Computed values

LaMnSbO6 (P312, no. 149) (-1% biaxial strain in the (10-10) plane) was studied in HSE06, where its computed VBM–CBM gap equals 4.12 eV.

Within HISS, MgSbSe2I (C2/m) is found to have a computed lowest direct bandgap of 2.196 eV.

Within HSE06, Ta4NiAl (I422, no. 97) (remark: without LO-TO splitting) is found to have a highest phonon wavenumber at q = 0 (without LO–TO splitting) of 422 cm-1.

Within r2SCAN+SOC, InAl5P6 (C222, no. 21) is found to have a mean atomic volume of 21.3 Å^3/atom.

In2Ga2AlN5 (R3m, no. 160) was studied in GFN1-xTB (tight binding), where its mean atomic volume equals 14.4 Å^3/atom.

Within r2SCAN, MoAs (molybdenum monoarsenide) (P-6m2, no. 187) is found to have a density of states within about 0.4 eV of the Fermi energy of 0.446 states/eV per atom and a highest zone-center phonon frequency of the computed cell of 297.7 cm-1.

Within PBEsol, NbSe (niobium monoselenide) (P-6m2, no. 187) is found to have a computed VBM–CBM gap of 0.00 eV.

Within PBEsol0, LiFeF6 (R-3, no. 148) (+3.6% shear strain between [0001] and [11-20]) is found to have a total magnetic moment per atom of 0.38 μB per atom.

Within HSE06, PdPtH6 (R-3, no. 148) (-1.6% biaxial strain in the (10-10) plane) is found to have a computed VBM–CBM gap of 0.00 eV.

Sr2PdIn3 (Cm, no. 8) was studied in HSE06, where its density of states within about 0.2 eV of the Fermi energy equals 0.273 states/eV per atom.

Ta3Au2 (I4/mmm, no. 139) was studied in LDA (remark: doubtful: it includes the strain energy of another functional's geometry), where its formation energy equals -0.16 eV atom⁻¹.

Within PBEsol, MgCd5Se4Te2 (P31m, no. 157) is found to have a harmonic average of the effective mass of holes over crystal directions of 0.217 m_e, a VRH shear modulus G of 14.18 GPa, an E_VRH of 38.62 GPa, a C11 of 66.56 GPa and a C12 of 39.08 GPa.

Within PBEsol, SrAg2PbCl6 (R-3, no. 148) (at 4.5 GPa) (remark: without LO-TO splitting) is found to have a highest phonon wavenumber at q = 0 (without LO–TO splitting) of 258 cm-1.

Mg2GeO4 (magnesium orthogermanate) (Fd-3m, no. 227) was studied in HSE06, where its computed lowest direct bandgap equals 5.253 eV. In the lab, Mg2GeO4 (spinel, Fd-3m) shows an optical gap of 5.1 eV (film, spectroscopic ellipsometry).

Within LDA, CO2 (P42/mnm) is found to have a lowest q = 0 optical phonon frequency ν_opt (minus sign if imaginary) of 136.1 cm-1.

GaAlO3 (R-3) was studied in DD-RSH-CAM, where its computed VBM–CBM gap equals 7.88 eV. When GaAlO3 (alloy, R-3c) is measured, the band gap is 6.45 eV (film, XPS energy-loss onset).

CsInTe2 (C2, no. 5) was studied in PET-OMAD-S (machine-learned potential), where its lowest q = 0 optical phonon frequency ν_opt (minus sign if imaginary) equals 18.36 cm-1.

PbSi5C6 (P31m, no. 157) was studied in mBEEF, where its formation energy equals 0.01 eV atom⁻¹.

SnCdS2 (P3m1, no. 156) (on the lattice of SnHgS2) was studied in rSCAN (remark: doubtful), where its average vF equals 3.722 10⁵ m/s.

Within OFR2, HfTiSe4 (C2/m) is found to have a density of states within about 0.2 eV of the Fermi energy of 0.117 states/eV per atom.

Within HSE06, TiAgF6 (P-1, no. 2) is found to have a mean atomic volume of 15.7 Å^3/atom. Measurements on it find a volume of 14.10 Å³/atom (diffraction).

LiRuF6 (P312, no. 149) (+2.4% biaxial strain in the (0001) plane, other dimensions held) was studied in DD-RSH-CAM, where its maximum spin magnetic moment on a single atom equals 2.114 μ_B.

Sr2Ca2SiGeO8 (C2, no. 5) was studied in HSE06, where its mean atomic volume equals 14.5 Å^3/atom.

Within r2SCAN, Ba2Ga4SeS3Te4 (Pm) is found to have a mean atomic volume of 32.0 Å^3/atom.

Within HSE06, Al2Se5 (I4/m, no. 87) is found to have a formation energy of -0.65 eV atom⁻¹.

Ti6InSn2 (P-62m) was studied in AM05, where its formation energy equals -0.21 eV atom⁻¹.

Hf3Sb2 (R-3m, no. 166) was studied in HSE06, where its formation energy equals -0.39 eV atom⁻¹.

Within LDA, AuPO4 (I-4) (on the lattice of AuAsO4) is found to have a computed VBM–CBM gap of 1.50 eV.

Within PBEsol, Rh2ZnMg (P4/mmm, no. 123) is found to have a mean atomic volume of 13.9 Å^3/atom.

Within PBEsol, MgRhPdZn (F-43m, no. 216) (remark: without LO-TO splitting) is found to have a highest phonon wavenumber at q = 0 (without LO–TO splitting) of 309 cm-1.

AgIn3As2Se2 (P-4m2, no. 115) was studied in r2SCAN, where its C44 equals 24.10 GPa, its Voigt-Reuss-Hill Poisson ratio ν_VRH equals 0.338, its longitudinal wave speed cL in a polycrystal equals 3.794 km/s, its aggregate shear-wave velocity VS equals 1.877 km/s and its Debye temperature (elastic) equals 205.8 K.

Within HSEsol, Mg2HgZn2O5 (R3m, no. 160) (at 12 GPa) is found to have a computed lowest direct bandgap of 1.150 eV.